DFT results

compound & space group & system & method & remark & VBM depth below vacuum [eV] & experimental value \\
\hline
Ag2ZnSiSe4 & I-4 & (100) surface, 12.0 Å film & optB88-vdW & - & 5.79 & - \\
pretulite (scandium(III) phosphate) & - & (110) surface plane, 4.7 Å film & DFT (PBE) & - & 7.83 & - \\
sinoite (disilicon dinitride oxide) & - & (010) surface plane, 8.2 Å film & DFT (PBE) & - & 6.26 & - \\
2H-carborundum & #186 & (10-10) surface plane, 8.0 Å film, hydrogen-capped & DFT (PBEsol) & - & 4.97 & - \\
BiSbTe3 & - & free-standing 2D crystal & PBE+D3(BJ) & - & 5.11 & - \\
cesium hexabromoplatinate(IV) & - & thin (110)-oriented layer, about 8 Å thick, with I for the outermost Br & r2SCAN+rVV10 & - & 5.86 & - \\
zinc blende SiGe & - & (110) surface plane, 7.8 Å film, hydrogen-capped & DFT (r2SCAN) & - & 4.74 & - \\
2H-aluminium nitride & - & (11-20) surface plane, 9.3 Å film & hybrid DFT (HSE06) & - & 6.70 & AlN (P63mc): ionisation energy = 9.5 eV (air-exposed epitaxial film, unchanged after sputter and anneal, synchrotron ARUPS) \\
Zn5SeTe4 & R3m & (11-20) surface, 8.5 Å film & DFT (PBEsol) & - & 5.27 & - \\
KAg2AsO4 & #121 & (100) surface plane, 5.9 Å film & DFT (PBEsol) & - & 5.28 & - \\
3R-tungsten(IV) sulfide & #160 & free-standing 2D crystal, 1 layer & DFT (LDA) & - & 5.93 & WS2 (R3m): ionisation energy = 5.74 eV (film, 1 layer) \\
HfSeS & P3m1 & sheet, 3 layers & PBE+D3(BJ) & doubtful & 5.61 & - \\
BaBiO2Br & #107 & (100) surface plane, 4.1 Å film & DFT (PBE) & - & 5.49 & - \\
quartz (silicon(IV) oxide) & #154 & (0001) surface plane, 16.3 Å film & PBE+D3(BJ) & - & 8.35 & SiO2 (amorphous): ionisation energy = 9.4 eV \\
alpha-PbO2-type GeO2 & Pbcn & (100) surface, 6.5 Å film & HSE06@PBE & - & 9.77 & - \\
Ge2Si & Pmn21 & (100) surface, 3.9 Å film, hydrogen-capped & rev-vdW-DF2 & - & 5.07 & - \\
alpha-germanium(II) selenide & - & free-standing 2D crystal, 2 layers & rVV10 & doubtful: the k-points may have missed a band edge, or a crossing of bands & 4.81 & GeSe (orthorhombic layered, Pnma): ionisation energy = 5.48 eV (XPS) \\
InAlAsSb & #156 & (11-20) surface plane, 8.6 Å film & DFT (r2SCAN) & - & 5.31 & - \\
In2AlSb2As & #44 & (010) surface plane, 13.3 Å film & DFT (r2SCAN) & - & 4.81 & - \\
CaMg2I6 & - & neutral iodine monovacancy (next to 3 Mg) in a sheet, 27-atom cell & DFT (PBEsol) & - & 3.94 & - \\
monoclinic caustic soda & - & (010) surface plane, 6.7 Å film & DFT (LDA) & - & 4.40 & - \\
wurtzite copper monochloride & - & (10-10) surface plane, 10.0 Å film & DFT (PBEsol) & - & 5.47 & - \\
ZrTiP2Cl2 & #6 & free-standing 2D crystal, 1 layer & r2SCAN+rVV10 & doubtful & 6.73 & - \\
Mg2SnSiN4 & #82 & (100) surface plane, 9.5 Å film & WC & - & 5.16 & - \\